* Ce2SeS (space group P4/mmm), (110) surface: DFT (r2SCAN) specific surface energy 0.6 J m-2
* delafossite CuRhO2 (space group R-3m): DFT (r2SCAN) ΔEf -0.8 eV per atom
* SmBi2O4Cl (space group #123): hybrid DFT (HSE06) (remark: 4f levels left out) theoretical smallest direct gap 2.73 eV
* Ga18O19(AsO4)5(NO3) (space group #1): r2SCANh theoretical band gap 3.8 eV
* NbNi12Ga3 (space group #123): DFT (r2SCAN) cell volume per atom 11 A^3/atom
* Ta2S (space group #57), B in an interstitial position: DFT (r2SCAN) binding energy for single-B insertion -0.70 eV, ΔV_rel(B_i) 6.8 Å^3, change in total magnetic moment of the cell on adding one B atom 0.00 μ_B
* Li4Ag4Au (space group #139): DFT (r2SCAN) density 7.76 g/cc, formation energy ΔEcp relative to the most competing phases 17 meV per atom, cohesive energy (E_coh) 2.59 eV per atom, Fermi-level density of states 0.26 per eV per atom
* příbramite (CuSbSe2) (space group Pnma): DD-r2SCANH with spin-orbit coupling lowest direct band-to-band transition energy minus band gap in DD-r2SCANH 0.04 eV
* GdMoC2 (space group #62): DFT (r2SCAN) density 8.68 g/cc, formation energy ΔEcp relative to the most competing phases 31 meV per atom, cohesive energy (E_coh) 6.52 eV per atom, Fermi-level density of states 0.32 per eV per atom
* Zn5Te4Se (space group #156), Sb substitutional on Te: r2SCAN+rVV10, against HSE06's band edges defect capture barrier Eb (classical) 0.18 eV, acceptor-related photoluminescence band maximum ħω_max 0.47 eV
* CdZnSi2P4 (space group #82), Cl in an interstitial position: r2SCAN, against HSE06's band edges donor depth below Ec 0.62 eV, trap depth of the deepest defect level, relative to the nearest band edge 0.62 eV
* ZrS2 (space group #164), temperature: 300, carriers: electrons, doping: 19: r2SCAN's bands with HSE06+D3's correction to the gap (with spin-orbit coupling) theoretical band gap with SOC 1.37 eV [experimental value: band gap = 1.7 eV (1T)]
* LaNiIn4 (space group #63): DFT (r2SCAN) density 7.91 g/cc, formation energy ΔEcp relative to the most competing phases -21 meV per atom, cohesive energy (E_coh) 3.52 eV per atom, Fermi-level density of states 0.37 per eV per atom
* ZnAl4As4Se (space group #160), H in an interstitial position: the study of a defect in DD-RSH-CAM (with r2SCAN+rVV10's lattice and size correction) EA − E_VBM of the defect (DD-RSH-CAM) 1.20 eV, DD-RSH-CAM depth of the defect's deepest level from the nearer band edge 1.09 eV, DD-RSH-CAM donor level of Hi below the conduction band minimum 1.09 eV, formation energy of interstitial H⁺ with the Fermi level at the valence band maximum (DD-RSH-CAM, H2 gas reference) 0.77 eV
* InAsSe (space group #6): r2SCAN+rVV10 density 4.89 g/cc, formation energy ΔEcp relative to the most competing phases 71 meV per atom, cohesive energy (E_coh) 3.19 eV per atom
* Nb2Te (space group #129): r2SCAN+D4 ΔEf -0.3 eV per atom
* MoSeS (space group #164), P substitutional on S: the study of a defect (r2SCAN+rVV10, against HSE06's band edges) defect formation energy for a midgap Fermi level, minimized over the allowed atomic chemical potentials 0.66 eV
* rock-salt YS (space group #225), no spin: DFT (r2SCAN) cell volume per atom 21 A^3/atom [experimental value: YS (Fm-3m): volume = 20.65 Å³/atom (diffraction)]
* Ca5Pb3 (space group #193): DFT (r2SCAN) net magnetization 0.0 μ_B/atom
* La6Au2N (space group #14): DFT (r2SCAN) (remark: the magnetic order is undecided) net magnetization 0.1 μ_B/atom
* Tl16Hg7OsTe16 (space group #1): r2SCAN+rVV10 cell volume per atom 33 A^3/atom
* Fe17Ni12 (space group #217): DFT (r2SCAN) cell volume per atom 12 A^3/atom
* C14 HfAl2 (space group #194), (10-10) surface, slab: large: RPBE H adsorption energy (RPBE) -0.596 eV
* VMo3 (space group #225): DFT (r2SCAN) ΔEf -0.1 eV per atom
* Sr3Al2N4 (space group #52): DFT (r2SCAN) elastic shear modulus 49 GPa, E 126 GPa
* MoRu3P2 (space group #31): DFT (r2SCAN) ΔEf -0.6 eV per atom
* NiSn(BO3)2 (space group #148): hybrid DFT (HSE06) theoretical band gap 5.2 eV
* SrPd3O6 (space group #65): DFT (r2SCAN) cell volume per atom 12 A^3/atom
* CdAs4 (space group #92): r2SCAN+rVV10 bulk modulus B0 54 GPa
* Cu2In2SeS3 (space group #5): HSE06 with spin-orbit coupling where it matters, at 300 K HSE06 density-of-states hole mass mdh 1.49 m_0
* FeNi5Al2 (space group Pbam), pair: Al Fe: PET-OMATPES, in a cluster expansion on structures that the potential relaxed and DFT didn't (remark: or higher) temperature of complete disorder from a cluster expansion fitted to a machine-learned potential 4000 K
* Y2Mo3Si4 (space group P21/c): DFT (r2SCAN) ΔE for the lowest-energy site swap of two unlike atoms 2.90 eV